Computed values

In the lab, YTaN2O (alloy, Pnma) at ambient pressure shows a band gap of 2.1 eV (diffuse reflectance).
Q: What does r2SCAN meta-GGA give for YTaN2O (P4mm, no. 99) (at 10 GPa)?
A: The calculated VBM–CBM gap is 1.2 eV.

Task: estimate the HSE06 hybrid DFT result for MgHg3S4 (R3m) (+1.5% biaxial strain in the (11-20) plane).
Answer: calculated VBM–CBM gap 0.9 eV

Task: estimate the HISS result for Y2TaN3O (Immm, no. 71).
Answer: calculated VBM–CBM gap 1.8 eV

Q: What does HSE06 hybrid DFT give for MgHg2S2Se (C2, no. 5)?
A: The calculated VBM–CBM gap is 1.9 eV.

Task: estimate the evGW0@r2SCAN result for ZnIn3AsSe4 (P1, no. 1) (P1 order with 50% unlike pairs).
Answer: calculated VBM–CBM gap 1.8 eV

Task: estimate the rVV10 result for C12H16CdN2S8 (C2/m, no. 12) (-1.6% biaxial strain in the (010) plane).
Answer: calculated VBM–CBM gap 1.3 eV

Task: estimate the HSE06@PBE result for K4MgAsP (R3m).
Answer: calculated VBM–CBM gap 1.1 eV

Task: estimate the SCAN result for Mo3Ru2Cu3 (R32, no. 155).
Answer: calculated VBM–CBM gap 0.0 eV